compound	space group	system	method	result	experimental value
BaZnF4	Cmcm	-	PET-MAD-S 1.6 (machine-learned potential)	V/N 14.4 Å3/atom	BaZnF4 (Cmc21): volume 14.79 Å³/atom (10 K, diffraction)
SnCu3	P6_3/mmc	+0.75% [1-100]/[11-20] shear strain	GGA-PBEsol	E_strain 0.033 meV atom⁻¹; σ_shear 0.130 GPa	-